First-principles data

According to r2SCAN meta-GGA, ZrTi2 (P-6m2) has a unit-cell parameter a of 4.733 angstrom, a cell parameter along the c axis of 2.929 angstrom, a density of 5.463 g cm⁻³, an average nearest-neighbor distance of 2.798 angstrom and a separation of the closest pair of atoms of 2.733 angstrom.

According to DFT (PBEsol), a tungsten substitutional on niobium (W_Nb) in ordered Ta0.5Nb0.5C (R-3m) (1 out of 7) has a unit-cell parameter a of 3.139 angstrom, a cell parameter along the c axis of 15.37 angstrom, a mean dopant-site bond length (CN = 6) of 2.208 angstrom and a lattice volume change on a per-atom basis of -0.538 %.

At the DFT (PBEsol) level, a cadmium substitutional on aluminum (Cd_Al) in manganese aluminum (Pm-3m) (1 out of 16) shows a unit-cell parameter a of 2.932 angstrom, a mean dopant-site bond length (CN = 8) of 2.604 angstrom and a lattice volume change on a per-atom basis of 1.859 %.

At the DFT (PBE) level, a germanium substitutional on aluminum (Ge_Al) in ordered Cd0.5Zn0.5Al2O4 (F-43m) (dopant: Ge, 12.5%) shows a unit-cell parameter a of 8.411 angstrom, a mean dopant-site bond length (CN = 6) of 2.086 angstrom and a lattice volume change on a per-atom basis of 2.673 %.

According to DFT-LDA, HfNbSiGeO8 (I-4m2) has a unit-cell parameter a of 6.553 angstrom and a cell parameter along the c axis of 6.030 angstrom.

At the r2SCAN+rVV10 level, Bi3SbSeTe5 (Cm) shows a unit-cell parameter a of 20.86 angstrom, a unit-cell edge length b of 4.327 angstrom, a cell parameter along the c axis of 7.486 angstrom, a density of 7.260 g cm⁻³, an average nearest-neighbor distance of 2.986 angstrom and a cell angle beta (conventional cell) of 97.28 deg.

At the r2SCAN meta-GGA level, a nitrogen substitutional on oxygen (N_O) (next to 3 Mg and 1 Zn) in MgZn2O3 (P3m1) (dopant: N, 16.7%) shows a unit-cell parameter a of 3.222 angstrom, a cell parameter along the c axis of 8.030 angstrom, a mean dopant-site bond length (CN = 4) of 2.023 angstrom and a lattice volume change on a per-atom basis of 1.567 %.

According to r2SCAN+D3(BJ), I substituting for Se (site 2 of 3) in Pt2Se3Te (P3m1) (16.7% I) has a unit-cell parameter a of 3.854 angstrom and a cell parameter along the c axis of 10.53 angstrom.

At the DFT-LDA level, a (010) film of TiSi (about 10 Å thick) shows a unit-cell parameter a of 3.587 angstrom, a unit-cell edge length b of 3.766 angstrom, an average nearest-neighbor distance of 2.601 angstrom and a thickness d from the bottommost to the topmost atom of 8.187 angstrom.

At the DFT (PBE) level, a mercury substitutional on aluminum (Hg_Al) in ScAlCl6 (R-3) (1 out of 4) shows a unit-cell parameter a of 6.284 angstrom, a cell parameter along the c axis of 16.88 angstrom, a mean dopant-site bond length (CN = 6) of 2.626 angstrom and a lattice volume change on a per-atom basis of 3.125 %.

At the DFT (PBE) level, ordered InP0.5As0.5 (P3m1) shows a unit-cell parameter a of 4.276 angstrom, a cell parameter along the c axis of 7.029 angstrom, a density of 5.007 g cm⁻³, an average nearest-neighbor distance of 2.604 angstrom and a separation of the closest pair of atoms of 2.586 angstrom.

According to DFT (PBEsol), ordered Zr0.5Ti0.5Si (Pmc21) has a unit-cell parameter a of 3.699 angstrom, a unit-cell edge length b of 5.137 angstrom and a cell parameter along the c axis of 6.737 angstrom.

At the DFT (PBE) level, NbMoSi4 (Cmmm) shows a unit-cell parameter a of 4.600 angstrom, a unit-cell edge length b of 8.047 angstrom, a cell parameter along the c axis of 4.598 angstrom, a density of 5.878 g cm⁻³, an average nearest-neighbor distance of 2.660 angstrom and a separation of the closest pair of atoms of 2.660 angstrom.

At the DFT (PBE) level, a molybdenum substitutional on niobium (Mo_Nb) in Au3NbSe3S (R3m) (1 out of 4) shows a unit-cell parameter a of 8.516 angstrom, a cell parameter along the c axis of 10.76 angstrom, a mean dopant-site bond length (CN = 4) of 2.440 angstrom and a lattice volume change on a per-atom basis of 0.131 %.

According to PBE+D3(BJ), ZrSn4S10 (P-3m1) has a unit-cell parameter a of 3.660 angstrom and a cell parameter along the c axis of 28.91 angstrom.

At the PBE+D3(BJ) level, ZrSe2 (P-3m1) (under +0.75% of biaxial strain in the (0001) plane) shows a unit-cell parameter a of 3.768 angstrom and a cell parameter along the c axis of 6.017 angstrom. As measured, unstrained ZrSe2 (CdI2 type, P-3m1) has a = 3.773 Å.

According to DFT (PBE), ordered AlP0.5As0.5 (Cm) has a unit-cell parameter a of 13.17 angstrom, a unit-cell edge length b of 3.971 angstrom and a cell parameter along the c axis of 6.879 angstrom.

At the DFT (PBE) level, Cs4PbCl6 (R-3c) shows a unit-cell parameter a of 13.48 angstrom, a cell parameter along the c axis of 16.83 angstrom, a density of 3.580 g cm⁻³, an average nearest-neighbor distance of 3.165 angstrom and an average distance d_avg from Cs to the 6 nearest atoms of 3.596 angstrom. As measured, it has a = 13.182, c = 16.641 Å.

According to DFT (PBEsol), ScIn2AlO6 (R3) has a unit-cell parameter a of 5.276 angstrom and a cell parameter along the c axis of 14.06 angstrom.

At the DFT-LDA level, an indium substitutional on palladium (In_Pd) (next to 6 Pd and 6 Pt) in Pt5Pd3 (P2/m) (dopant: In, 16.7%) shows a unit-cell parameter a of 5.517 angstrom, a unit-cell edge length b of 2.738 angstrom, a cell parameter along the c axis of 7.851 angstrom, a mean dopant-site bond length (CN = 12) of 2.764 angstrom and a lattice volume change on a per-atom basis of 1.721 %.

According to DFT (PBE), epsilon-Ag3Sn (Pmmn) has a unit-cell parameter a of 4.889 angstrom, a unit-cell edge length b of 6.089 angstrom, a cell parameter along the c axis of 5.220 angstrom, a density of 9.454 g cm⁻³, an average nearest-neighbor distance of 2.980 angstrom and a separation of the closest pair of atoms of 2.973 angstrom. As measured, it has a = 4.78, b = 5.968, c = 5.184 Å (diffraction, on the paper's own axes) and a density of 9.93 g/cm³ (Cu3Ti type (oP8)).

At the DFT (PBE) level, a sheet of BiSbTe3 shows a unit-cell parameter a of 4.368 angstrom, a unit-cell edge length b of 7.583 angstrom and a thickness d from the bottommost to the topmost atom of 7.505 angstrom.

According to r2SCAN meta-GGA, a germanium substitutional on gallium (Ge_Ga) in In2GaP3 (Imm2) (1 out of 5) has a unit-cell parameter a of 4.125 angstrom, a unit-cell edge length b of 12.17 angstrom, a cell parameter along the c axis of 5.729 angstrom, a mean dopant-site bond length (CN = 4) of 2.426 angstrom and a lattice volume change on a per-atom basis of 0.652 %.

At the DFT (PBE) level, Mn substituting for Tc in Tc (Fm-3m) (1 in 27) shows a unit-cell parameter a of 3.861 angstrom, a mean dopant-site bond length (CN = 12) of 2.720 angstrom and a lattice volume change on a per-atom basis of -0.566 %.

At the r2SCAN meta-GGA level, TiSi2-type titanium digermanide shows a unit-cell parameter a of 5.030 angstrom, a unit-cell edge length b of 8.616 angstrom and a cell parameter along the c axis of 8.758 angstrom. In experiments on it, a = 8.618, b = 5.037, c = 8.796 Å (powder XRD, on the paper's own axes).

At the r2SCAN+D3(BJ) level, As substituting for Te (site 1 of 2) in MoSeTe (Pmn21) (12.5% As) shows a unit-cell parameter a of 3.382 angstrom, a unit-cell edge length b of 6.148 angstrom, a cell parameter along the c axis of 13.05 angstrom, a mean dopant-site bond length (CN = 3) of 2.536 angstrom and a lattice volume change on a per-atom basis of -2.601 %.

At the DFT (PBE) level, Ge substituting for Al in MgScAlO4 (R3m) (under +0.5% of biaxial strain in the (0001) plane (on the ordered crystal's own axes), 1 in 4) shows a unit-cell parameter a of 3.285 angstrom, a cell parameter along the c axis of 25.31 angstrom, a mean dopant-site bond length (CN = 5) of 1.992 angstrom and a lattice volume change on a per-atom basis of 1.410 %.

According to DFT (PBE), Sr substituting for La in CsCl-type LaZn (Pm-3m) (1 in 16) has a unit-cell parameter a of 3.771 angstrom, a mean dopant-site bond length (CN = 8) of 3.314 angstrom and a lattice volume change on a per-atom basis of 0.614 %.

At the r2SCAN meta-GGA level, an antimony substitutional on germanium (Sb_Ge) in A15 niobium-germanium (1 out of 8) shows a unit-cell parameter a of 5.162 angstrom, a mean dopant-site bond length (CN = 12) of 2.940 angstrom and a lattice volume change on a per-atom basis of 1.067 %.

At the DFT (PBEsol) level, Ag3Al (I4/mmm) shows a unit-cell parameter a of 3.982 angstrom, a cell parameter along the c axis of 8.169 angstrom, a density of 8.990 g cm⁻³, an average nearest-neighbor distance of 2.816 angstrom and a separation of the closest pair of atoms of 2.816 angstrom. As measured, Ag3Al (Mn type (cP20), P4332) has a density of 8.7 g/cm³.

According to PBE+D3(BJ), Hf3SnSe8 (P-3m1) has a unit-cell parameter a of 7.536 angstrom and a cell parameter along the c axis of 6.061 angstrom.

According to DFT (PBEsol), MgCdZnO3 (P3m1) has a unit-cell parameter a of 3.318 angstrom, a cell parameter along the c axis of 8.325 angstrom, a density of 5.232 g cm⁻³, an average nearest-neighbor distance of 1.998 angstrom and a separation of the closest pair of atoms of 1.949 angstrom.